{"compound": "K3Pt4Pb4", "space_group": "I-43m", "method": "r²SCAN", "bulk modulus [GPa]": 59}
{"compound": "Zr9Co7In14", "space_group": "Fm-3m", "method": "r²SCAN", "magnetic moment [μB/atom]": 0.09}
{"compound": "Cs3Bi7Se12", "space_group": "Cm", "method": "r²SCAN+rVV10", "magnetic moment [μB/atom]": 0.00}
{"compound": "L12 Fe3Al", "method": "r²SCAN", "formation energy [eV/atom]": -0.17, "measured": "Fe3Al (Fm-3m): formation enthalpy -78 kJ/mol (assessed experimental data)"}